| crystal | symmetry | case | observed | method | result |
|---|---|---|---|---|---|
| rhombohedral TiTe₂ | R3̄m, no. 166 | atomically thin sheet, layer count 1 | bulk TiTe2 (P-3m1): band gap = 0 eV (metallic, no gap) | HSE06+D3(BJ) | computed band gap 0.0 eV |
| Ti3VGe4Si4 | C2 | neutral H interstitial, 36-atom cell, from the pure elements | - | DFT-r2SCAN | defect formation energy 0.6 eV |
| h-RuScSi | - | - | RuScSi (Pnma): band gap = 0 eV (a metal, no gap) | DFT-r2SCAN | computed band gap 0.0 eV |
| orthorhombic Zn₅Ir₆Ge | Cmmm, no. 65 | neutral Zn vacancy defect (Vac_{Zn}) (site 3 of 3), periodic cell with 36 atoms | - | DFT-r2SCAN | mean outward shift of the defect site's first shell of neighbours -0.038 Å; largest shift of a host atom 0.088 Å |